When CdTe (F-43m) is measured, the electron mass is 0.1 m_e (298 K). We ran GLLB-SC on CdTe (cadmium(II) telluride) [#136] and found that its m<sub>e</sub>* is 0.10 m_e. We ran DFT (PBEsol) on Ir<sub>2</sub>Co<sub>3</sub>Si<sub>5</sub> [#12] (-0.8% uniaxial strain along [100]) and found that its cell volume per atom is 11.8 A^3/atom. We ran HSE06 hybrid DFT on Ga<sub>2</sub>MnSbO<sub>8</sub> [#65] (at 5 GPa) and found that its magnetic moment per atom is 0.17 μB/atom. When Zn2MnPN4 [Amm2] is calculated with DFT-LDA, the largest atomic spin magnetic moment is 3.345 μB. We ran r2SCAN meta-GGA on IrLa<sub>2</sub>Ba [#166] (+0.5% biaxial strain in the (0001) plane) and found that its a-axis lattice constant is 4.313 Å, its unit cell dimension c is 31.05 Å, its density ρ is 6.047 g/cc, its average nearest-neighbor distance is 3.243 Å, its minimum first-shell coordination distance d<sub>min</sub> of Ir is 2.886 Å and its d<sub>max</sub> from Ir to its first coordination shell is 2.886 Å. When TiCs<sub>2</sub>ClBr<sub>5</sub> [#107] is calculated with DFT-LDA (remark: doubtful), the m<sub>e</sub>* is 1.96 m_e. When ZrPd8 [I4/mmm] is calculated with EAM (force field) (remark: without LO-TO splitting), the highest phonon wavenumber at q = 0 (without LO–TO splitting) is 211 1/cm. When Co<sub>6</sub>BSn<sub>2</sub> [#189] (on the lattice of Co6BGe2) is calculated with vdW-DF-cx, the magnetic moment per atom is 0.43 μB/atom. When AgTbLa<sub>2</sub> [#139] is calculated with MACE-MPA-0 (machine-learned potential), the cell volume per atom is 30.8 A^3/atom. When Ga<sub>5</sub>FeOs<sub>4</sub> [#123] (+0.8% biaxial strain in the (110) plane) is calculated with r2SCAN meta-GGA, the magnetic moment per atom is 0.22 μB/atom. We ran rVV10 on ReWMoNbSe<sub>8</sub> [#25] (+0.75% biaxial strain in the (010) plane) and found that its calculated band-gap energy is 0.00 eV. Experiment gives unstrained C4H5NO4S (P-1) a volume of 10.29 Å³/atom (150 K, diffraction). We ran PET-MAD-S 1.6+D3(BJ) (machine-learned potential) on C<sub>4</sub>H<sub>5</sub>NO<sub>4</sub>S [#2] (+2% biaxial strain in the (100) plane) and found that its cell volume per atom is 10.1 A^3/atom. When HfSnSe4 [P-1] (P-1 order with 58% unlike pairs) is calculated with rVV10, the cell volume per atom is 27.2 A^3/atom. When CdHgSeTe [#115] is calculated with PET-OMat-S (machine-learned potential), the frequency of the lowest Γ-point optical mode (negative values denote imaginary frequencies) is 23.41 1/cm. We ran HSE06 hybrid DFT on PdPt2Ni4 [C2/m] and found that its magnetic moment per atom is 0.63 μB/atom. We ran PET-OMat-S (machine-learned potential) on Al<sub>2</sub>In<sub>3</sub>As<sub>5</sub> [#12] (remark: without LO-TO splitting) and found that its highest phonon wavenumber at q = 0 (without LO–TO splitting) is 212 1/cm. When In<sub>2</sub>Cr<sub>2</sub>C [#194] is calculated with r2SCAN meta-GGA, the magnetic moment per atom is 0.47 μB/atom. We ran RPA@r2SCAN on Rb2Se5 [C2/m] and found that its enthalpy of formation is -0.68 eV atom⁻¹. When BaSiAs<sub>2</sub>O<sub>8</sub> [#12] is calculated with r2SCAN meta-GGA, the m<sub>e</sub>* is 0.48 m_e. When CuCd<sub>5</sub> [#65] is calculated with WC (remark: doubtful: it includes the strain energy of another functional's geometry), the enthalpy of formation is 0.07 eV atom⁻¹. We ran r2SCAN meta-GGA on Zn2SnAs3 [Cm] (Cm order) and found that its density ρ is 5.437 g/cc, its average nearest-neighbor distance is 2.467 Å, its a-axis lattice constant is 7.052 Å, its cell length b is 12.22 Å, its unit cell dimension c is 7.123 Å and its lattice angle β of the conventional cell is 109.3 °. When Au<sub>2</sub>GeSe<sub>3</sub> [#36] (-1.5% biaxial strain in the (100) plane) is calculated with rev-vdW-DF2, the hole effective mass (harmonic mean over directions) is 0.745 m_e, the strain energy E<sub>s</sub> is 1.493 meV/atom and the mean in-plane stress σ<sub>∥</sub> (positive = tensile) is -0.598 GPa. When Mn<sub>6</sub>S<sub>4</sub>SeTe [#8] (+1% uniaxial strain along [001]) is calculated with SevenNet-0 (machine-learned potential) (remark: not the ground state), the cell volume per atom is 24.7 A^3/atom. We ran DFT-LDA on Al<sub>4</sub>GaCu<sub>5</sub> [#123] (remark: doubtful: it includes the strain energy of another functional's geometry) and found that its enthalpy of formation is -0.13 eV atom⁻¹.